Computed values

Q: What does DFT (PBEsol) give for intermetallic SrHfAu₂ in P4/mmm?
A: The formation energy is -0.55 eV/atom.

Task: estimate the DFT (PBEsol) result for Na2ZnCl4 in Cmmm.
Answer: formation energy -1.55 eV/atom

Q: What does r2SCAN+SOC give for Cu₂HgSnSe₂STe in Cm?
A: The formation energy is -0.31 eV/atom.

Q: What does DFT-LDA give for intermetallic Ag₂AlSn in P4/mmm?
A: The formation energy is 0.05 eV/atom.

Task: estimate the DFT (PBEsol) result for B7N5P2 in I-4m2.
Answer: formation energy -0.70 eV/atom

Task: estimate the r2SCAN+rVV10 result for the zirconium cobalt antimonide ZrCo₂Sb₂ in I4/mmm.
Answer: formation energy -0.06 eV/atom

Q: What does r2SCAN+D4+SOC give for Ga5PAs4 in I-4m2?
A: The formation energy is -0.46 eV/atom.

Q: What does rev-vdW-DF2 give for intermetallic TiNi₄ in I4/m?
A: The formation energy is -0.32 eV/atom.

Q: What does PET-OMat-S (machine-learned potential) give for K₄SeTe in R3̄m?
A: The formation energy is -1.07 eV/atom.

Q: What does SOGGA11 give for MgAu₂SiSe₄ in Pmn2₁ (remark: doubtful: it includes the strain energy of another functional's geometry)?
A: The formation energy is -0.34 eV/atom.

Q: What does SevenNet-l3i5 (machine-learned potential) give for LuLiO2 in P63/mmc?
A: The formation energy is -2.92 eV/atom.

Q: What does r2SCAN meta-GGA give for the mercury magnesium selenide HgMgSe₂ in Pmc2₁?
A: The formation energy is -0.85 eV/atom.

Task: estimate the WC result for MgPb2S2Se in I4/mmm (remark: doubtful: it includes the strain energy of another functional's geometry).
Answer: formation energy -0.78 eV/atom

Q: What does DFT-LDA give for Pd2AgSn in Fm-3m (remark: doubtful: it includes the strain energy of another functional's geometry)?
A: The formation energy is -0.38 eV/atom.

Task: estimate the MACE-MPA-0 (machine-learned potential) result for Na₆OTe₂ in Fm3̄m.
Answer: formation energy -1.02 eV/atom

Q: What does HSE06 hybrid DFT give for Pt₅SiP in P4/mmm (remark: doubtful: it includes the strain energy of another functional's geometry)?
A: The formation energy is -0.48 eV/atom.

Q: What does r2SCAN+D3(BJ)+SOC give for η-AuSn₄ in Ccce?
A: The formation energy is 0.00 eV/atom.
Measurements on AuSn4 (Aea2) find a formation enthalpy of -39.5 kJ/mol, or -0.0819 eV per atom (by solution calorimetry).

Task: estimate the PET-MAD-S 1.6 (machine-learned potential) result for the indium aluminum arsenide In₆AlAs₇ in I4̄m2.
Answer: formation energy -0.41 eV/atom

Q: What does DFT-LDA give for ZrTiPtS6 in P3m1 (remark: doubtful: it includes the strain energy of another functional's geometry)?
A: The formation energy is -1.21 eV/atom.

Task: estimate the vdW-DF2 result for Al4CO4 in Cmc21.
Answer: formation energy -2.74 eV/atom
In experiments on it, the formation enthalpy is -2303 kJ/mol (powder, 298.15 K, vapour pressure measurements).

Task: estimate the DFT (PBEsol) result for Zr₄Si₂CN in P3̄m1.
Answer: formation energy -1.08 eV/atom

Task: estimate the optB86b-vdW result for Cu2HgIn2Se5 in Cm (remark: doubtful: it includes the strain energy of another functional's geometry).
Answer: formation energy -0.34 eV/atom

Q: What does vdW-DF give for Pb2Cl5F in I4mm (remark: doubtful: it relaxed to a cell whose proportions differ from the given one's by over 8%)?
A: The formation energy is -1.15 eV/atom.

Q: What does optB88-vdW give for Cs₂Zn₂AsP in C2/m (remark: doubtful: it includes the strain energy of another functional's geometry)?
A: The formation energy is -0.51 eV/atom.

Task: estimate the r2SCAN meta-GGA result for the calcium yttrium lithium sulfide CaYLiS₃ in C2/m.
Answer: formation energy -2.22 eV/atom

Q: What does RPA@r2SCAN give for the zinc aluminum tin nitride ZnAl₂SnN₄ in I4̄?
A: The formation energy is -0.84 eV/atom.

Task: estimate the r2SCAN meta-GGA result for V4CrMo5 in Amm2.
Answer: formation energy -0.08 eV/atom

Task: estimate the DFT (PBEsol) result for SrLu₂S₂H₄ in I4/mmm.
Answer: formation energy -1.16 eV/atom

Q: What does DFT (PBEsol) give for intermetallic LaSr₂Ca₃ in P4/mmm?
A: The formation energy is 0.06 eV/atom.

Task: estimate the rSCAN result for Tl₃In₂P₃S₃ in Pmm2 (remark: doubtful: it includes the strain energy of another functional's geometry).
Answer: formation energy -0.18 eV/atom

Task: estimate the DFT (PBEsol) result for intermetallic W₂Mo₂Al₃Pt in Cmm2.
Answer: formation energy -0.15 eV/atom

Task: estimate the optB88-vdW result for the tin bismuth telluride SnBi₂Te₄ in R3̄m (remark: doubtful: it includes the strain energy of another functional's geometry).
Answer: formation energy -0.25 eV/atom
As measured, it has a formation enthalpy of -170.5 kJ/mol (298 K, EMF).